Computed values

CaGeLa2N (P4/mmm) was studied in LDA+SOC (remark: doubtful: it includes the strain energy of another functional's geometry), where its formation energy equals -1.04 eV per atom.
Within DFT-PBEsol, ordered Sr0.5Ca0.5SO4 (P-3m1) is found to have a formation energy of -2.28 eV per atom.
AuNTi3 (Pm-3m) was studied in r2SCAN+D3(BJ)-ATM, where its formation energy equals -1.17 eV per atom.
Within DFT (r2SCAN), A15 AlMo3 is found to have a formation energy of -0.26 eV per atom.
MnNiRhTa (I-4m2) was studied in DFT (LDA) (remark: doubtful: it includes the strain energy of another functional's geometry), where its formation energy equals -0.26 eV per atom.
Within PET-MAD-S 1.6+D3(BJ) (machine-learned potential), C2N4Sn (Pn-3m) is found to have a formation energy of 0.38 eV per atom.
Within SevenNet-0+D3(BJ) (machine-learned potential), chalcostibite CuS2Sb (Pnma) is found to have a formation energy of -0.34 eV per atom. Experimentally, it has a formation enthalpy of -126.9 kJ/mol, or -0.3288 eV/atom (powder, 298 K, EMF with a Cu+ solid electrolyte).
BaPtGa (P-6m2) was studied in DFT (r2SCAN), where its formation energy equals -0.83 eV per atom.